Calculated properties

| Formula | Symmetry | Functional | Result | measured |
|---|---|---|---|---|
| MnCrO4H | P2_1, no. 4 | r²SCAN+U | largest atomic moment 2.57 μB; magnetisation 0.00 T; lead of parallel spins over the best other order -11 meV per magnetic atom | - |
| CrRbCl3 | P2_1/c, no. 14 | r²SCAN+rVV10 | largest atomic moment 3.38 μB; magnetisation 0.00 T; lead of parallel spins over the best other order -6.5 meV per magnetic atom | - |
| VAgF7 | P2_1, no. 4 | r²SCAN+U | largest atomic moment 0.38 μB; magnetisation 0.02 T; size of the spin polarisation at Fermi level 9 %; lead of parallel spins over the best other order -40 meV per magnetic atom | - |
| Mn5Na4O10 | C2/m, no. 12 | r²SCAN+U+rVV10 | largest atomic moment 3.31 μB; magnetisation 0.00 T; lead of parallel spins over the best other order -22 meV per magnetic atom | - |
| MnNa2H2O | Cc, no. 9 | r2SCAN | largest atomic moment 3.51 μB; magnetisation 0.00 T; lead of parallel spins over the best other order -234.1 meV per magnetic atom | - |
| Mo3W2Te6Cl6 | P1, no. 1 | r²SCAN+rVV10 | largest atomic moment 1.94 μB; magnetisation 0.00 T; lead of parallel spins over the best other order -143 meV per magnetic atom | - |
| EuPdPt | Imma | r2SCAN | largest atomic moment 6.84 μB; magnetisation 1.41 T; size of the spin polarisation at Fermi level 56 %; lead of parallel spins over the best other order 33 meV per magnetic atom | - |
| BaRhSF | P4/nmm | PBE | largest atomic moment 0.72 μB; magnetisation 0.15 T; size of the spin polarisation at Fermi level 40 %; lead of parallel spins over the best other order 0.0 meV per magnetic atom | - |
| NbCoCs3O5 | P2_1/m, no. 11 | r²SCAN+U | largest atomic moment 2.33 μB; magnetisation 0.00 T; lead of parallel spins over the best other order -138 meV per magnetic atom | - |
| CoTa3Te | Pmmn, no. 59 | r²SCAN+rVV10 | largest atomic moment 0.71 μB; magnetisation 0.00 T; size of the spin polarisation at Fermi level 0.0 %; lead of parallel spins over the best other order -6.1 meV per magnetic atom | - |
| Fe2Sr3O4Cl2 | I4/mmm, no. 139 | r²SCAN+rVV10 | largest atomic moment 3.34 μB; magnetisation 0.00 T; lead of parallel spins over the best other order -163 meV per magnetic atom | ordered moment 2.82 μB (for Fe) |
| ReRbN3Cl5 | P-1, no. 2 | r²SCAN+rVV10 | largest atomic moment 0.91 μB; magnetisation 0.00 T; lead of parallel spins over the best other order -97 meV per magnetic atom | - |